Simulation summary

We ran r2SCAN on Mo2ZrTiSi4 [Pm, No. 6] and found that its average Mo-site bond length (7 nearest neighbors) is 2.624 Å.

We ran PBEsol on Zr4N3 [R3m] (+0.8% biaxial strain in the (0001) plane) (remark: doubtful: the average over energy may be far from the value at the Fermi level itself, and can even change the other way) and found that its electronic density of states near the Fermi level (within about 0.2 eV) is 0.644 states/eV per atom.

We ran r2SCAN on Ti3Ru4Ir2Al3 [P-3m1, No. 164] (remark: doubtful: it includes the strain energy of another functional's geometry) and found that its formation energy from the elements is -1.0 eV per atom.

When SmIr3B [Pm-3m, No. 221] is calculated with SevenNet-l3i5 (machine-learned potential) (remark: without LO-TO splitting), the highest Γ-point phonon frequency is 367 cm-1.

We ran PET-OMat-S+D3(BJ) (machine-learned potential) on Hg6S5Te [C2, No. 5] and found that its V/N is 27 Å³/atom.

When Hf2RuAl3 [P63/mmc, No. 194] is calculated with r2SCAN, the a is 5.233 Å, the lattice parameter c is 8.444 Å, the calculated density is 8.940 g cm⁻³, the avg. NN distance r_NN is 2.729 Å, the minimum first-shell distance around Ru is 2.597 Å and the longest Ru–X distance (X = first-shell neighbor) is 2.597 Å.

Measurements on unstrained YVO4 (zircon, I41/amd) find a band gap of 3.8 eV (single crystal, optical absorption and reflectance). When scheelite-type yttrium orthovanadate [I41/a, No. 88] ((100) in-plane biaxial strain of -1.2%) is calculated with HSE06, the theoretical lowest direct band-gap energy E_dir is 4.449 eV, the ΔE vs. the undeformed cell is 2.643 meV/atom and the avg. in-plane stress (+ = tension) is -2.816 GPa.

We ran PET-OMat-S (machine-learned potential) on AgCuZnSnSe4 [C2, No. 5] (C2 ordering) and found that its V/N is 25 Å³/atom.

We ran PBEsol on ZrPd2O6 [P-31m, No. 162] and found that its V/N is 11 Å³/atom.

When WCu5 [Amm2, No. 38] is calculated with r2SCAN, the V/N is 12 Å³/atom.

We ran EAM (force field) on NiAg6 [I4/mmm] (remark: without LO-TO splitting) and found that its highest Γ-point phonon frequency is 204 cm-1.

We ran Stillinger-Weber (force field) on Hg2Cd3Se3Te2 [Cm, No. 8] and found that its lowest zone-centre optic mode frequency (negative when imaginary) is 48.46 cm-1.

We ran HSE06+BSE on Sr2AlNbO6 [Fm-3m] (+2.4% uniaxial strain along [111]) and found that its binding energy of the lowest Q = 0 exciton is 0.717 eV and its index of refraction n at a wavelength of 589 nm accounting for electron-hole attraction is 2.189.

When Sn9Ge3Si8 [C2] (+2% uniaxial strain along [001]) is calculated with r2SCAN, the V/N is 27 Å³/atom.

Experiment gives Bi2O2Se (I4/mmm) a volume of 18.49 Å³/atom (diffraction). When bismuth oxyselenide [I4/mmm, No. 139] is calculated with HSE06, the V/N is 18 Å³/atom.

When Fe5PtPdNi [Amm2, No. 38] ((001) in-plane biaxial strain of +0.5%) is calculated with PBEsol, the theoretical band gap E_g is 0.0 eV.

When Ni5GaSe2 [I4/mmm, No. 139] ((001) in-plane biaxial strain of -3%) is calculated with rVV10, the electronic density of states near the Fermi level (within about 0.2 eV) is 0.515 states/eV per atom, the ΔE vs. the undeformed cell is 15.43 meV/atom and the avg. in-plane stress (+ = tension) is -5.920 GPa.

We ran PBEsol on Cu3AgCd2Si2Se8 [C2, No. 5] and found that its theoretical lowest direct band-gap energy E_dir is 0.279 eV.

When HfFe4Co [F-43m] is calculated with HSE06, the theoretical band gap E_g is 0.0 eV.

When Mg5Pd4Co [P4/mmm] is calculated with EAM (force field) (remark: without LO-TO splitting), the highest Γ-point phonon frequency is 339 cm-1.

We ran r2SCAN50 on Cs8SeSTe2 [P2/m, No. 10] and found that its theoretical lowest direct band-gap energy E_dir is 4.584 eV.

We ran r2SCAN on NiCuH6 [R-3, No. 148] and found that its calculated density is 3.858 g cm⁻³, its avg. NN distance r_NN is 1.545 Å, its a is 4.244 Å, its lattice parameter c is 10.62 Å and its average H-site bond length (2 nearest neighbors) is 1.578 Å.

Experimentally, Cu2CdSiS4 (orthorhombic, Pmn21) at ambient pressure has a band gap of 2.45 eV. When Cu2CdSiS4 [Pmn21, No. 31] (7.5 GPa) is calculated with HSE06, the theoretical band gap E_g is 2.7 eV.

We ran mTASK on Sr2ScAuO6 [Fm-3m, No. 225] and found that its theoretical lowest direct band-gap energy E_dir is 2.354 eV.

When Cu4AgSn [C2, No. 5] is calculated with PBEsol, the lowest zone-centre optic mode frequency (negative when imaginary) is 61.41 cm-1.

We ran PET-OMat-S (machine-learned potential) on TaAg5 [P-62m, No. 189] and found that its isotropic shear modulus μ (Hill approximation) is 47.14 GPa, its Young's modulus E in the Hill approximation is 124.3 GPa, its stiffness matrix element C11 is 200.1 GPa, its stiffness matrix element C12 is 90.35 GPa, its stiffness matrix element C13 is 61.96 GPa and its stiffness matrix element C33 is 200.5 GPa.

We ran r2SCAN on Na2SnH5F [I4mm, No. 107] and found that its formation energy from the elements is -0.4 eV per atom.

When Ti3VO8 [Immm] (on the lattice of HfTi3O8) is calculated with PBEsol, the net magnetization is 0.1 μB per atom.

We ran PET-OMat-S (machine-learned potential) on MnCo4Te6 [R-3, No. 148] ((0001) in-plane biaxial strain of -1%) (remark: not the ground state) and found that its ΔE vs. the undeformed cell is 1.286 meV/atom and its avg. in-plane stress (+ = tension) is -1.057 GPa.

When PtRhNiAl3 [Cmmm] is calculated with r2SCAN, the electronic density of states near the Fermi level (within about 0.4 eV) is 0.384 states/eV per atom and the ΔE relative to the I4/mmm configuration is 5.601 meV/atom.

In the lab, unstrained TiO2 (anatase, I41/amd) shows a refractive index of 2.52 (mean index). We ran MS0 on anatase titanium dioxide [I41/amd, No. 141] (uniaxial strain ∥ [100]: -1.5%) and found that its energy at which optical absorption first reaches 10 per micrometre is 3.479 eV, its spectral reflectance at 589 nm is 19.38 %, its index of refraction at 589 nm is 2.572, its k (589 nm) is 0.000, its index of refraction at 193 nm is 1.939 and its k (193 nm) is 1.083.

We ran HSEsol on RbInBiH [P3m1, No. 156] and found that its theoretical lowest direct band-gap energy E_dir is 0.476 eV and its reciprocal of the direction-averaged inverse hole effective mass is 0.080 m₀.